DFT results

MEAM (force field) run on MnFe2Ni3 [Pmmm, No. 47] finished: wavenumber of the lowest-lying optical phonon at the Brillouin zone centre (negative if imaginary) = 50.27 cm-1
PBE0@PBE run on GaAlN2 [P3m1], neutral Al-on-Ga antisite, 36-atom cell finished: calculated maximum gap around the Fermi energy = 4.756 eV, calculated energy of the lowest unoccupied state relative to the highest occupied state = 4.756 eV
r2SCAN+rVV10 run on TiIrSi2 [Pmc21, No. 26], (010) surface, thickness t = 9.3 Å finished: density of states N(E) averaged over approximately EF ± 0.2 eV = 0.618 states/eV per atom
PBE run on Ti2Al5 [R-3m] finished: density of states N(E) averaged over approximately EF ± 0.4 eV = 0.655 states/eV per atom
r²SCAN run on rock-salt calcium selenide, (110) surface, thickness t = 10.4 Å finished: electron affinity (EA) = 2.34 eV; vs observed: CaSe (Fm-3m): electron affinity = 2.32 eV (temperature dependence of conductivity and thermionic emission)
EAM (force field) run on AgCu4Al5 [Cm, No. 8] (remark: doubtful: it relaxed to a cell whose proportions differ from the given one's by over 8%) finished: wavenumber of the lowest-lying optical phonon at the Brillouin zone centre (negative if imaginary) = -38.37 cm-1
r²SCAN run on AlBNP [P3m1, No. 156], (11-20) surface, thickness t = 7.9 Å finished: calculated band gap = 2.08 eV
PBEsol+D3(BJ) run on Al4PAs3 [Pmm2], Cd substituting for Al (next to 4 As), 1 in 16 (remark: doubtful: it includes the strain energy of another functional's geometry) finished: substitution energy = 1.71 eV
PBE run on NaMgAs [P4/nmm, No. 129], As_{i}^{×} center, biaxially strained by -2.4% in the (001) plane, supercell of 24 atoms, pure-element chemical potentials finished: defect formation enthalpy ΔHf = 1.97 eV
PBEsol run on H4PF [P63mc], S substituting for F, 1 in 6 finished: unit-cell edge length a = 5.851 angstrom, lattice parameter c = 9.425 angstrom, average nearest-neighbor distance at the doped site = 1.388 angstrom, relative change in volume per atom = 5.346 %
r²SCAN run on AgCuS (silver copper sulfide) [Cmcm, No. 63], (010) surface, thickness t = 6.7 Å finished: ionization potential = 5.05 eV
PBEsol run on B2 ScRu [Pm-3m, No. 221] finished: formation enthalpy = -0.49 eV per atom; vs observed: formation enthalpy = -89 kJ/mol (give or take 0.023, by direct synthesis calorimetry)
r²SCAN run on lonsdaleite-type tin, (0001) surface, hydrogen-terminated film, 11.4 Å thick finished: ionization potential = 4.58 eV
HSE06@PBE run on hafnon (hafnium silicate), (110) surface, thickness t = 9.4 Å finished: calculated band gap = 6.14 eV; vs observed: bulk HfSiO4 (amorphous): band gap = 6.0 eV
HSE06 run on B2AsSb [R3m, No. 160], (11-20) surface, thickness t = 3.5 Å finished: calculated direct gap Eg,dir = 2.189 eV
PBE+D3 run on kyanite (Al2SiO5), V_{Si}^{×} center (site 1 of 2), relative to the pure elements, supercell of 32 atoms (remark: doubtful: it includes the strain energy of another functional's geometry) finished: defect formation enthalpy ΔHf = 14.82 eV
SevenNet-l3i5+D3(BJ) (machine-learned potential) run on GaAlO3 [R-3] finished: formation enthalpy = -2.50 eV per atom
HSE06 run on ZrSn3Se8 [P-3m1, No. 164], S_{Se} center (next to 3 Sn), 1 out of 24 finished: calculated maximum gap around the Fermi energy = 0.709 eV, calculated energy of the lowest unoccupied state relative to the highest occupied state = 0.709 eV
r²SCAN run on tetragonal yttrium dicarbide [I4/mmm, No. 139], Sc_{Y} center, 1 out of 8 finished: density of states N(E) averaged over approximately EF ± 0.4 eV = 0.260 states/eV per atom
MACE-MPA-0 (machine-learned potential) run on MnP-type PdSi [Pnma], (010) surface, 6.9 Å film finished: surface formation energy = 1.35 J/m2
PBEsol run on In3P2As [Imm2] finished: unit-cell edge length a = 4.207 angstrom, lattice parameter b = 12.62 angstrom, lattice parameter c = 5.941 angstrom
PBE run on NbRu2Al [Fm-3m], neutral Al vacancy, 32-atom cell finished: density of states N(E) averaged over approximately EF ± 0.4 eV = 0.367 states/eV per atom
PBEsol run on GaSnTe2 [P4/mmm, No. 123], V_{Ga}^{×} center, relative to the pure elements, supercell of 32 atoms (remark: doubtful) finished: defect formation enthalpy ΔHf = 0.39 eV
r2SCAN+D3(BJ) run on SnF4 (tin(IV) fluoride) [I4/mmm, No. 139], 2D sheet, 1-layer finished: formation enthalpy = -2.54 eV per atom